Computed values

1. Cu5SrP3 (space group Cmcm): r²SCAN E_f -0.42 eV atom⁻¹
2. LaAsO4 (space group I41/a): HSE06 E_f -2.48 eV atom⁻¹; vs experimental value: LaAsO4 (P21/c): formation enthalpy -1556.9 kJ/mol (298 K)
3. Zr10N2H (space group P1), no spin: r²SCAN E_f -0.69 eV atom⁻¹
4. SnTiF6 (space group Fm-3m): PBE0 E_f -3.11 eV atom⁻¹
5. NiC2O4 (space group P21/c): r²SCAN+U E_f -1.30 eV atom⁻¹; vs experimental value: formation enthalpy -1.269 eV/atom (National Bureau of Standards tables' recommended value)
6. NbCoO4 (space group I41md): r²SCAN E_f -2.17 eV atom⁻¹
7. Hf4N (space group Pm-3m): r²SCAN E_f -0.76 eV atom⁻¹
8. NaBaCa (space group P4/nmm): r²SCAN+rVV10 E_f 0.01 eV atom⁻¹